First-principles data

In the lab, HIO3 (P212121) shows a volume of 12.29 Å³/atom (diffraction).
Q: What does HSE06+D3 give for HIO3 in P212121?
A: The average volume per atom is 12.2 A^3/atom.

Q: What does r2SCAN+rVV10 give for Ca4Se3S in R3m?
A: The lattice thermal conductivity along the most conductive direction at room temperature (BTE, r2SCAN) is 4.99 W/mK.

Task: estimate the r2SCAN result for CaCoRuO<sub>5</sub> in #2.
Answer: net magnetic moment μ 0.12 μB/atom

Task: estimate the r2SCAN result for a (100)-oriented ordered Hg<sub>0.25</sub>Zn<sub>0.75</sub>Te surface in #31.
Answer: specific surface energy 0.22 J m⁻²

Q: What does r2SCAN give for ZrTiCo in #62?
A: The volumetric mass density is 6.63 g/cc, the energy above the convex hull of competing phases is 43 meV atom⁻¹, the E<sub>coh</sub> is 5.26 eV atom⁻¹ and the DOS at the Fermi level is 0.87 per eV per atom.

Q: What does r2SCAN give for ScNbN<sub>2</sub> in #194?
A: The bulk modulus B is 279 GPa.

Task: estimate the phonons at Γ and the response to a field (r2SCAN) result for IrSbTe in #198.
Answer: static permittivity entered in the AMSET transport calculation 23.3 and effective POP energy 24 meV

Q: What does strained cells' stresses (r2SCAN+rVV10) give for In2TeSe4 in I4/m?
A: The longitudinal elastic stiffness given to AMSET is 51 GPa.

Task: estimate the r2SCAN+rVV10 result for Ba<sub>3</sub>Zn<sub>2</sub>Sb<sub>4</sub> in #12.
Answer: bulk modulus B 38 GPa

Task: estimate the r2SCAN+rVV10 result for LiGe3SbSe5 in R3m.
Answer: volumetric mass density 5.40 g/cc, energy above the convex hull of competing phases 52 meV atom⁻¹ and E<sub>coh</sub> 3.39 eV atom⁻¹

Q: What does Boltzmann equation in r2SCAN, with Si's mass set to 72.6 give for Ir3Si5 in P21/c (temperature: 300, mass of: Si, mass: 72.6)?
A: The mean relative phonon linewidth at room temperature (BTE, r2SCAN, one element's mass changed) is 0.59 %, the coherence fraction κ<sub>C</sub>/(κ<sub>P</sub> + κ<sub>C</sub>) at room temperature from r2SCAN BTE calculations with one element's mass modified is 6.07 %, the Γ<sub>4ph</sub>/Γ<sub>total</sub> of heat-carrying phonons at room temperature (r2SCAN, BTE, mass of one element changed) is 2.2 % and the mean free path above which phonons carry half of the heat at room temperature (Boltzmann transport equation, r²SCAN, altered mass for one element) is 89.2 nm.

Q: What does strained cells' stresses (r2SCAN+rVV10) give for sodium antimonide in #194?
A: The longitudinal elastic stiffness given to AMSET is 41 GPa.

Task: estimate the r2SCAN result for BaPt<sub>4</sub>As<sub>6</sub> in #15.
Answer: shear modulus of elasticity 62 GPa and E 159 GPa

Q: What does r2SCAN+rVV10 give for Sr2RhO3 in Immm?
A: The average volume per atom is 14.8 A^3/atom.

Q: What does PBEsol give for BiNiTe in #31?
A: The average volume per atom is 22.6 A^3/atom.

Q: What does r2SCAN give for ThRu<sub>2</sub>Al<sub>10</sub> in #63?
A: The transport spin polarisation P<sub>t</sub> (negative for minority spin) is 0.00 %, the ω<sub>p</sub>,min over all directions is 1.88 eV, the largest principal value of the plasma frequency tensor is 2.34 eV, the electron mean free path–resistivity product λρ_0 is 43.4 10⁻¹⁶ Ω m², the ρλ figure of merit along the optimum axis is 33.8 10⁻¹⁶ Ω m² and the (ρλ)_max (worst axis) is 59.4 10⁻¹⁶ Ω m².

Q: What does r2SCAN give for Mg<sub>2</sub>ZrIn<sub>4</sub> in #139?
A: The net magnetic moment μ is 0.00 μB/atom.

Q: What does r2SCAN give for ScGaO<sub>3</sub> in #12?
A: The average volume per atom is 11.8 A^3/atom.

Q: What does r2SCAN+rVV10 give for chalcopyrite MgSnP<sub>2</sub>?
A: The volumetric mass density is 3.44 g/cc and the E<sub>coh</sub> is 3.50 eV atom⁻¹.

Task: estimate the r2SCAN+rVV10 result for a (311)-oriented Cs<sub>2</sub>NaSbBr<sub>6</sub> surface in #225.
Answer: specific surface energy 0.28 J m⁻²

Task: estimate the r2SCAN result for Ti<sub>4</sub>VGe<sub>3</sub> in #140.
Answer: average volume per atom 15.4 A^3/atom

Task: estimate the r2SCAN result for Zr<sub>2</sub>Be<sub>2</sub>Hg in #127.
Answer: enthalpy of formation -0.30 eV atom⁻¹

Q: What does r2SCAN give for a (01-15)-oriented ScTi<sub>2</sub>N<sub>2</sub> surface in #166?
A: The work function φ is 3.45 eV.

Task: estimate the r2SCAN result for LiGdSn2 in P4/mmm.
Answer: volumetric mass density 6.96 g/cc, energy above the convex hull of competing phases 6 meV atom⁻¹, E<sub>coh</sub> 3.60 eV atom⁻¹ and DOS at the Fermi level 0.39 per eV per atom

Task: estimate the HSE06 result for SrMg2As2 in P-3m1.
Answer: calculated minimum direct band gap 2.32 eV and calculated band-gap energy (incl. SOC) 1.85 eV

Task: estimate the r2SCAN's bands fitted to HSE06's (with spin-orbit coupling) result for Hf3Ni3Sb4 in I-43d.
Answer: input bandgap (HSE06+SOC) 0.70 eV

Task: estimate the r2SCAN result for CaZrAs2 in I41/amd.
Answer: bulk modulus B 79 GPa

Q: What does isotropic Eliashberg theory in r2SCAN give for Zr<sub>2</sub>GaN in #194?
A: The isotropic Eliashberg T<sub>c</sub> is 0.8 K.

Task: estimate the r2SCAN result for Ac4Ir6O19 in I23.
Answer: maximum magnetic moment on an individual atom 0.60 μ_B, saturation magnetisation μ_0M_s 0.00 T and energy of the lowest non-ferromagnetic order relative to the ferromagnetic state -5 meV per magnetic atom

Experiment gives BaSe3 (P-421m) a band gap of 1.6 eV (powder, optical absorption edge).
Q: What does HSE06 give for barium triselenide in #41?
A: The calculated energy band gap is 1.33 eV.

Task: estimate the r2SCAN result for RuTaO<sub>4</sub> in #65.
Answer: shear modulus of elasticity 84 GPa and E 226 GPa

Q: What does r2SCAN give for In<sub>6</sub>ReO<sub>12</sub> in #148 (remark: the magnetic order is undecided)?
A: The maximum magnetic moment on an individual atom is 0.44 μ_B, the saturation magnetisation μ_0M_s is 0.05 T and the energy of the lowest non-ferromagnetic order relative to the ferromagnetic state is -1 meV per magnetic atom.